PBEsol+SOC gives WCoNi₆ (P4/mmm) a magnetic moment of 0.34 μB per atom.
In the lab, GeF4 (I-43m) shows a volume of 16.50 Å³/atom (diffraction). rVV10 predicts that GeF₄ (C2/c) has a cell volume per atom of 14.3 A^3/atom.
optB86b-vdW predicts that rock salt ZrN has a DOS near E_F (about ±0.2 eV) of 0.334 states/eV per atom and a Fermi velocity averaged over the Fermi surface of 10.17 10⁵ m/s.
r2SCAN+D3(BJ) predicts that GaAsO₃ (R3m) has a cell volume per atom of 12.3 A^3/atom.
Experimentally, unstrained SiC (6H) has a band gap of 3.03 eV (indirect; same value listed for 0 K and room temperature). r2SCAN predicts that 36H-SiC (+3% uniaxial strain along [0001]) has a computed band gap of 2.09 eV.
PBEsol predicts that In₅GaAlP₇ (R3m) (+2.4% biaxial strain in the (0001) plane) has an average electron effective mass of 0.08 m0.
HSE06 gives CaTiF₆ (Fm3̄m) (-1% biaxial strain in the (001) plane) (remark: doubtful) an average electron effective mass of 4.55 m0.
HSE06+D3(BJ) predicts that C₁₆H₁₀O₄S₁₀ (P1̄) (at 2 GPa) has a softest optical mode frequency at q = 0 (negative if unstable) of 37.49 cm-1.
GW (G0W0@r2SCAN) predicts that AsS₂ (C2/m) (+2% uniaxial strain along [010]) has a computed band gap of 1.57 eV.
PET-OMat-S (machine-learned potential) predicts that PbMgS₂ (R3̄m) (at 1.5 GPa) has a cell volume per atom of 21.8 A^3/atom.
r2SCAN gives CoB (Pnma) a largest B–ligand distance in the first coordination shell of 2.128 Å.
In experiments on CuFeO2 (delafosite, R-3m), the ordered moment is 4.4 μB (for Fe). WC gives CuFeO₂ (P6₃/mmc) (spins 90° spiral) a maximum site-projected spin moment of 1.036 μB and an energy relative to the FM-initialized state of 4.298 meV per Fe atom.
HSE06+D3 predicts that BrI (Cmcm) (-1% biaxial strain in the (001) plane) (remark: doubtful) has a harmonic average of the effective mass of holes over crystal directions of 1.443 m0.
SCAN+rVV10 gives Zr₈Pt (I4/mmm) a DOS near E_F (about ±0.2 eV) of 1.456 states/eV per atom.
r2SCAN gives MgPdAu₆ (I4/mmm) (-2.4% biaxial strain in the (001) plane) a R(589 nm) of 64.21 %, an extinction coefficient κ (λ = 589 nm) of 3.355 and an extinction coefficient κ (λ = 193 nm) of 1.515.
r2SCAN predicts that TiNbSn₂As₂ (P4mm) (+1.5% biaxial strain in the (001) plane) has an a of 3.891 Å, a cell length c of 8.073 Å, a density ρ of 7.173 g/cm3, a mean nearest-neighbour distance of 2.697 Å, a shortest center-to-vertex distance in the Nb coordination polyhedron of 2.706 Å and a largest Nb–ligand distance in the first coordination shell of 2.986 Å.